Computed values

ordered Ta₀.₅Nb₀.₅Ni₃ [P4/mmm] | r2SCAN | mean linear thermal expansion at 300 K in the full quasi-harmonic approximation by r2SCAN: 9.4 10⁻⁶/K | share of the positive part of the expansion at 300 K that modes with a negative Grüneisen parameter cancel, by r2SCAN: 0.00 %
ScHfCo₄ [F4̄3m] | r2SCAN | mean linear thermal expansion at 300 K in the full quasi-harmonic approximation by r2SCAN: 12.2 10⁻⁶/K | share of the positive part of the expansion at 300 K that modes with a negative Grüneisen parameter cancel, by r2SCAN: 0.00 % | thermal stress on silicon for each kelvin (from the expansion by r2SCAN): 1.90 MPa/K
CaGa₂N₂ [R3̄m] | r2SCAN | mean linear thermal expansion at 300 K in the full quasi-harmonic approximation by r2SCAN: 8.5 10⁻⁶/K | share of the positive part of the expansion at 300 K that modes with a negative Grüneisen parameter cancel, by r2SCAN: 0.00 % | ratio of the lattice thermal conductivity to the linear expansion at 300 K in r2SCAN: 2.72 MW/m
ordered Hf₁.₅Zr₀.₅NbAl [Pm] | r2SCAN | mean linear thermal expansion at 300 K in the full quasi-harmonic approximation by r2SCAN: 8.1 10⁻⁶/K | share of the positive part of the expansion at 300 K that modes with a negative Grüneisen parameter cancel, by r2SCAN: 0.00 % | mismatch between 8 × 10⁻⁶/K and the mean linear thermal expansion from 300 to 1000 K by r2SCAN: 0.4 10⁻⁶/K
NbRhGe [F-43m] | r²SCAN+rVV10 | mean linear thermal expansion at 300 K in the full quasi-harmonic approximation by r2SCAN: 6.1 10⁻⁶/K | share of the positive part of the expansion at 300 K that modes with a negative Grüneisen parameter cancel, by r2SCAN: 0.00 %
nickel sulphide (NiS) [Fm3̄m] | r2SCAN | mean linear thermal expansion at 300 K in the full quasi-harmonic approximation by r2SCAN: 13.7 10⁻⁶/K | share of the positive part of the expansion at 300 K that modes with a negative Grüneisen parameter cancel, by r2SCAN: 0.00 % | estimated high-temperature thermal pressure coefficient by r2SCAN: 4.39 MPa/K; vs lab value: NiS (R3m): linear thermal expansion coefficient 14.5 10⁻⁶/K (295 K)
Pd3Cu3Sn2 [P-6m2] | r2SCAN | mean linear thermal expansion at 300 K in the full quasi-harmonic approximation by r2SCAN: 21.8 10⁻⁶/K | share of the positive part of the expansion at 300 K that modes with a negative Grüneisen parameter cancel, by r2SCAN: 0.00 %
Th3P4-type La₃Se₄ | r2SCAN | mean linear thermal expansion at 300 K in the full quasi-harmonic approximation by r2SCAN: 18.9 10⁻⁶/K | share of the positive part of the expansion at 300 K that modes with a negative Grüneisen parameter cancel, by r2SCAN: 0.00 %
HfCu [P4/nmm] | r2SCAN | mean linear thermal expansion at 300 K in the full quasi-harmonic approximation by r2SCAN: 10.1 10⁻⁶/K | share of the positive part of the expansion at 300 K that modes with a negative Grüneisen parameter cancel, by r2SCAN: 0.00 % | thermal stress on silicon for each kelvin (from the expansion by r2SCAN): 1.56 MPa/K
W₄Al₃B₄ [Immm] | r²SCAN+rVV10 | mean linear thermal expansion at 300 K in the full quasi-harmonic approximation by r2SCAN: 6.2 10⁻⁶/K | share of the positive part of the expansion at 300 K that modes with a negative Grüneisen parameter cancel, by r2SCAN: 0.00 %
thorium nitride fluoride (ThNF) [R3̄m] | r2SCAN | mean linear thermal expansion at 300 K in the full quasi-harmonic approximation by r2SCAN: 10.7 10⁻⁶/K | share of the positive part of the expansion at 300 K that modes with a negative Grüneisen parameter cancel, by r2SCAN: 0.00 % | lowest thermal expansion in any direction at 300 K by r2SCAN: 8.0 10⁻⁶/K | highest thermal expansion in any direction at 300 K by r2SCAN: 14.0 10⁻⁶/K | spread of the thermal expansion among the three axes at 300 K by r2SCAN: 6.0 10⁻⁶/K
Sc₃HfIr₈Al₄ [Pm3̄m] | r2SCAN | mean linear thermal expansion at 300 K in the full quasi-harmonic approximation by r2SCAN: 7.8 10⁻⁶/K | share of the positive part of the expansion at 300 K that modes with a negative Grüneisen parameter cancel, by r2SCAN: 0.00 % | thermal stress on silicon for each kelvin (from the expansion by r2SCAN): 1.10 MPa/K
cobalt monotelluride (CoTe) [P6₃/mmc] | r2SCAN | mean linear thermal expansion at 300 K in the full quasi-harmonic approximation by r2SCAN: 19.3 10⁻⁶/K | share of the positive part of the expansion at 300 K that modes with a negative Grüneisen parameter cancel, by r2SCAN: 0.00 % | mismatch between 21 × 10⁻⁶/K and the mean linear thermal expansion at 300 K by r2SCAN: 3.6 10⁻⁶/K
V₂CrGa [F4̄3m] | r2SCAN | mean linear thermal expansion at 300 K in the full quasi-harmonic approximation by r2SCAN: 11.2 10⁻⁶/K | share of the positive part of the expansion at 300 K that modes with a negative Grüneisen parameter cancel, by r2SCAN: 0.00 %
K₆Mg₃As₄S₁₂ [I4̄3d] | r2SCAN | mean linear thermal expansion at 300 K in the full quasi-harmonic approximation by r2SCAN: 11.5 10⁻⁶/K | share of the positive part of the expansion at 300 K that modes with a negative Grüneisen parameter cancel, by r2SCAN: 18 %
Ni₃Sb [Pm3̄m] | r2SCAN | mean linear thermal expansion at 300 K in the full quasi-harmonic approximation by r2SCAN: 15.5 10⁻⁶/K | share of the positive part of the expansion at 300 K that modes with a negative Grüneisen parameter cancel, by r2SCAN: 0.00 % | product of Young's modulus and the square of r2SCAN's mean linear expansion at 300 K: 37.6 J/(m³ K²)
beryllium aluminium oxide (BeAl₂O₄) [Pnma] | r2SCAN | mean linear thermal expansion at 300 K in the full quasi-harmonic approximation by r2SCAN: 5.8 10⁻⁶/K | share of the positive part of the expansion at 300 K that modes with a negative Grüneisen parameter cancel, by r2SCAN: 0.00 % | ratio of the lattice thermal conductivity to the linear expansion at 300 K in r2SCAN: 5.04 MW/m; vs lab value: linear thermal expansion coefficient 6 10⁻⁶/K (chrysoberyl, principal axis 2)
frankdicksonite (barium difluoride) | r2SCAN | mean linear thermal expansion at 300 K in the full quasi-harmonic approximation by r2SCAN: 19.9 10⁻⁶/K | share of the positive part of the expansion at 300 K that modes with a negative Grüneisen parameter cancel, by r2SCAN: 0.00 % | mismatch between 17 × 10⁻⁶/K and the mean linear thermal expansion at 300 K by r2SCAN: 1.0 10⁻⁶/K
γ-Y2Si2O7 [P21/c] | r2SCAN | mean linear thermal expansion at 300 K in the full quasi-harmonic approximation by r2SCAN: 1.6 10⁻⁶/K | share of the positive part of the expansion at 300 K that modes with a negative Grüneisen parameter cancel, by r2SCAN: 52 %; vs lab value: linear thermal expansion coefficient 3.9 10⁻⁶/K (γ, ceramic, 300 to 1527 K)
tantalum orthoborate (TaBO₄) [I4₁/amd] | r2SCAN | mean linear thermal expansion at 300 K in the full quasi-harmonic approximation by r2SCAN: 3.1 10⁻⁶/K | share of the positive part of the expansion at 300 K that modes with a negative Grüneisen parameter cancel, by r2SCAN: 2 % | ratio of the lattice thermal conductivity to the linear expansion at 300 K in r2SCAN: 15.04 MW/m
Hf2NbAl [Cmcm] | r2SCAN | mean linear thermal expansion at 300 K in the full quasi-harmonic approximation by r2SCAN: 7.9 10⁻⁶/K | share of the positive part of the expansion at 300 K that modes with a negative Grüneisen parameter cancel, by r2SCAN: 0.00 % | mismatch between 8 × 10⁻⁶/K and the mean linear thermal expansion from 300 to 1000 K by r2SCAN: 0.2 10⁻⁶/K
aluminium diboride (AlB₂) [P6/mmm] | r2SCAN | mean linear thermal expansion at 300 K in the full quasi-harmonic approximation by r2SCAN: 10.9 10⁻⁶/K | lowest thermal expansion in any direction at 300 K by r2SCAN: 6.2 10⁻⁶/K | highest thermal expansion in any direction at 300 K by r2SCAN: 18.6 10⁻⁶/K
zinc orthosilicate-II | r2SCAN | mean linear thermal expansion at 300 K in the full quasi-harmonic approximation by r2SCAN: 2.3 10⁻⁶/K | share of the positive part of the expansion at 300 K that modes with a negative Grüneisen parameter cancel, by r2SCAN: 38 % | ratio of the lattice thermal conductivity to the linear expansion at 300 K in r2SCAN: 4.64 MW/m; vs lab value: Zn2SiO4 (willemite, R-3): linear thermal expansion coefficient 3.2 10⁻⁶/K
ZnGa₂SnAs₄ [I4̄] | r²SCAN+rVV10 | mean linear thermal expansion at 300 K in the full quasi-harmonic approximation by r2SCAN: 6.5 10⁻⁶/K | share of the positive part of the expansion at 300 K that modes with a negative Grüneisen parameter cancel, by r2SCAN: 10 %